Formula & Symmetry & Case & experiment & Theory & Result \\
\hline
wolframite-type GaTaO4 & P2/c & -1% biaxial strain in the (010) plane & - & HSE06 & computed direct band gap 5.483 eV; strain energy 2.601 meV per atom; direction-averaged in-plane stress σip (positive for tension) -3.950 GPa \\
KrF3 & P21/c & at 1 GPa & - & MN15 & computed direct band gap 6.697 eV \\
Hf2ZrTiO8 & C2/m & +1% biaxial strain in the (001) plane & - & evGW0@r2SCAN & computed direct band gap 4.741 eV \\
AlB6As7 & R3 & - & - & HSE06 & computed direct band gap 2.956 eV \\
InB3P3As & Cm & - & - & HSE06 & computed direct band gap 0.891 eV \\
Xe & Im-3m & +2.4% shear strain between [001] and [110] & unstrained Xe (Fm-3m): optical gap 8.37 eV (n=1 exciton in vacuum-ultraviolet absorption) & LDA & computed direct band gap 5.753 eV \\
Na3VTe4 & P-43m & - & - & HSE06 & computed direct band gap 2.136 eV; hole effective mass (harmonic mean over directions) 2.263 m_0 \\
Si3As4 & P-43m & - & - & r2SCAN & computed direct band gap 0.768 eV \\
C3H8ClNO4 & P21/c & at 3 GPa & - & r2SCAN+D3(BJ) & computed direct band gap 7.168 eV \\
Mg3P2O8 & Cmce & - & - & CAM-B3LYP & computed direct band gap 10.91 eV \\
ordered PdSe0.5S1.5 & P21 & -2.4% biaxial strain in the (001) plane & - & MS2 & computed direct band gap 1.247 eV \\
Sn2MgO3 & Pmn21 & +1% biaxial strain in the (001) plane & - & LAK & computed direct band gap 1.869 eV \\
Sc2Ti2O7 & Fd-3m & at 8 GPa & - & DD-r2SCANH & computed direct band gap 4.220 eV \\
C22H15Br2O6P & P1 & - & - & r2SCAN+D3(BJ) & computed direct band gap 3.544 eV \\
Pb3ZnS4 & P-43m & on the lattice of Pb3ZnSe4 & - & LMBJ & computed direct band gap 2.457 eV \\
AgGaP2Se6 & P-31c & - & AgGaP2Se6 (α, orthorhombic, Pbca): band gap 2.6 eV & B3LYP & computed direct band gap 1.834 eV \\